LDA run on Mg3N2 [R-3c], at 8 GPa finished: calculated smallest valence-to-conduction band gap at the same k-point = 1.772 eV; vs lab value: Mg3N2 (Ia-3) at ambient pressure: band gap = 2.8 eV
LDA run on Y3CuSe6 [P-1] finished: E_f = -1.4 eV/atom
r²SCAN run on SrCaAg4 [Cm] finished: mean density of states in a window of roughly ±0.4 eV centred on EF = 0.367 states/eV per atom, frequency of the highest optical mode at Γ in the computed cell = 160.9 cm^-1, excess enthalpy over a mechanical mixture of Imma CaAg2 and Imma SrAg2 = 6.398 meV/atom
GGA-PBEsol run on Y3Zn2Ga [P4/mmm] finished: mean density of states in a window of roughly ±0.2 eV centred on EF = 0.890 states/eV per atom, shear modulus (VRH average) = 37.60 GPa, Young's modulus E in the Hill approximation = 95.54 GPa, C11 = 98.68 GPa, C12 = 51.12 GPa, C13 = 56.31 GPa
r²SCAN run on Li2In2STe3 [C2] finished: lowest q = 0 optical phonon frequency ν_opt (minus sign if imaginary) = 53.37 cm^-1, average high-frequency dielectric constant = 6.139, long-wavelength index of refraction (isotropic average) = 2.478
HSE06 run on AlNbO4 [Pnc2], +2.4% uniaxial strain along [100], other dimensions held finished: lowest q = 0 optical phonon frequency ν_opt (minus sign if imaginary) = 139.9 cm^-1
SevenNet-l3i5 (machine-learned potential) run on AlGa2PSb2 [I-4m2] finished: C44 = 32.47 GPa, Poisson's ratio (Voigt–Reuss–Hill average) = 0.302, calculated Vickers hardness (empirical relation) = 3.988 GPa, polycrystalline longitudinal elastic wave velocity vl = 4.495 km/s, transverse elastic wave velocity in the polycrystal = 2.396 km/s, Debye temperature ΘD from the average sound velocity = 267.2 K
HSE06 run on MnSc2O [R3m] finished: calculated E_gap = 0.0 eV
GGA-PBEsol run on Sn2CuIn [P4/mmm] finished: C33 = 63.48 GPa, C44 = 11.62 GPa, free-carrier plasma energy averaged over all directions = 9.110 eV, ab-plane unscreened plasma frequency = 9.165 eV, Drude plasma energy ħω_p along the c axis = 8.999 eV, ρ0λ averaged over transport directions = 7.969 10⁻¹⁶ Ω m²
GGA-PBEsol run on W5Mo3 [P4/mmm] finished: V/N = 16 A^3/atom
r²SCAN+D3(BJ) run on Hf2SnS2Se4 [P3m1], +1% uniaxial strain along [11-20] finished: strain energy per atom = 0.912 meV/atom, uniaxial tensile stress (negative in compression) = 1.180 GPa
GGA-PBEsol run on Li2AcBSe3S [Cm] finished: E_f = -1.2 eV/atom
r²SCAN run on BAl2PAs2 [Immm] finished: lowest q = 0 optical phonon frequency ν_opt (minus sign if imaginary) = -493.4 cm^-1
HSE06 run on Ni3CuPt2 [C2/m] finished: mean density of states in a window of roughly ±0.4 eV centred on EF = 0.331 states/eV per atom, spin polarization near EF = -8.89 %, largest single-site spin moment (m_max) = 1.184 μ_B, excess enthalpy over a mechanical mixture of R-3m NiPt and R-3m NiCu = -28.37 meV/atom
LDA run on In3Ga3As4Bi2 [P3m1] finished: mean density of states in a window of roughly ±0.4 eV centred on EF = 0.128 states/eV per atom
r²SCAN+SOC run on YAuInAl4 [P4/mmm] finished: E_f = -0.4 eV/atom